Calculated properties

At the PET-OMat-S (machine-learned potential) level, FeMn2Te3 (space group R-3c, rhombohedral) shows a formation energy of -0.04 eV/atom. According to DFT-PBE, Ta3Mn8Al (space group P3m1) has a formation energy of -0.23 eV/atom. At the DFT-PBEsol level, crednerite MnCuO2 (remark: not the ground state) shows a formation energy of -1.22 eV/atom. According to PBE+D3(BJ), Bi2S2Se (space group P-3m1, trigonal) has a formation energy of -0.02 eV/atom. At the DFT-PBE level, LiBiTi2O6 (space group P4/mmm) shows a formation energy of -2.33 eV/atom. According to PET-OMat-S (machine-learned potential), ordered Cs0.5Rb0.5H (space group R-3m, rhombohedral) has a formation energy of -0.18 eV/atom. At the r²SCAN+rVV10 level, AlBP2 (space group Cmm2, orthorhombic) (remark: doubtful: it includes the strain energy of another functional's geometry) shows a formation energy of 0.10 eV/atom. At the DFT-PBEsol level, MgNb2O6 (space group P21/c) shows a formation energy of -2.82 eV/atom. In the lab, MgNb2O6 (Pbcn) shows a formation enthalpy of -2576 kJ/mol (powder, DSC heat of reaction of MgO with Nb2O5).